MACE-MPA-0 (machine-learned potential) gives WTiSi2 (space group P-6m2) an elastic constant C44 of 97.76 GPa, a Poisson's ratio (Hill average) of 0.372, a longitudinal speed of sound in a polycrystal of 4.794 km/s, a transverse speed of sound in a polycrystal of 2.165 km/s and an elastic Debye temperature of 297.0 K.
PBE0@PBE gives YTeCl (space group P63mc) a calculated smallest direct gap of 3.684 eV.
SevenNet-0 (machine-learned potential) predicts that Ba2NdNbO6 (space group C2/m) has a volume of 16.4 Å³ per atom. When it is measured, the volume is 15.69 Å³/atom (diffraction).
PET-OMat-S (machine-learned potential) gives cubic ordered Sn0.125Si0.875 (space group P-43m) (+1% axial strain in the [110] direction) an energy relative to the unstrained cell of 0.737 meV/atom and a uniaxial stress, positive in tension of 1.177 GPa.